DFT results

Compound; Symmetry; experiment; Functional; Volume per atom [Å³/atom]
Cs5GeAs3; Pnma; volume = 39.18 Å³/atom (diffraction); r2SCAN; 40.0
tetragonal K3U2O7; I4/mmm; -; r2SCAN; 16.9
hexagonal PrNiZn; P-62m; -; r2SCAN; 19.3
tetragonal ordered ZnTe0.5Se0.5; I-42d; -; r2SCAN; 25.5
orthorhombic ordered CdTe0.75S0.25; Pmm2; -; r2SCAN+rVV10; 31.9
Pd6P; P21/c; volume = 14.72 Å³/atom (diffraction); r2SCAN; 15.0
monoclinic YIn3N4; Cm; -; r2SCAN; 16.2
orthorhombic KAuTl; Pnma; -; r2SCAN; 29.2
orthorhombic Sc3Cu; Pnma; -; r2SCAN+rVV10; 20.7
rhombohedral NiSn(BO3)2; R-3; -; r2SCAN+U+rVV10; 9.4
orthorhombic Sr5Sn2As6; Pbam; volume = 28.80 Å³/atom (150 K, diffraction); r2SCAN; 29.2
ScRu4Sn3; I4/mmm; -; r2SCAN; 16.2
orthorhombic VFeAs2; Pbcn; -; r2SCAN; 15.2
orthorhombic HgCd2Te2Se; Cmc21; -; r2SCAN+rVV10; 32.6
ZrSe15O32; Cm; -; HSE06+D3; 14.3
monoclinic Y2Pd6Al; C2/m; -; r2SCAN+rVV10; 17.6
tetragonal Rb2SnTe5; I4/mcm; -; r2SCAN+rVV10; 36.5
tetragonal ordered Ba3Sn0.875Si0.125O5; I-4m2; -; HSE06; 18.3
tetragonal BaLa5Te8; I-4; -; r2SCAN+rVV10; 33.2
cubic Ta2TcOs; Fm-3m; -; r2SCAN; 15.9
tetragonal ZrTe4; P4/mcc; -; r2SCAN; 32.6
rhombohedral Ba3NiO4; R-3; -; r2SCANh; 18.4
triclinic Li4MnNb2WO12; P1; -; r2SCAN; 10.0
monoclinic LaIn3S6; P21/m; -; r2SCAN; 22.6
Hf6N5; C2/m; -; r2SCAN; 12.6
tetragonal Rb3Br2Cl; I4/mmm; -; r2SCAN+rVV10; 38.5
Nb2PdTe6; C2/m; -; vdW-DF3-opt2; 26.6
cubic BiPtS; P213; -; r2SCAN+rVV10; 21.1
cubic La3Pd6Ga2; Im-3m; -; r2SCAN; 20.3
LaMgPdSi2; I-4m2; -; r2SCAN+rVV10; 19.2
NaBa3Mg8(PO4)8; P-1; -; r2SCAN0; 15.0
Ti3Nb2MoB4; P2/m; -; r2SCAN; 11.9